[HSE06+D3(BJ)] M-YTaO4 (#15): calculated band gap = 5.69 eV; vs experiment: band gap = 5.0 eV (transmittance)
[PBEsol] TaNbC2 (#174), +0.75% [0001] uniaxial strain: calculated band gap = 0.00 eV
[revPBE] PbGe5C2 (#156): calculated band gap = 0.00 eV
[WC] TaNbW2S4Se4 (#187): calculated band gap = 0.00 eV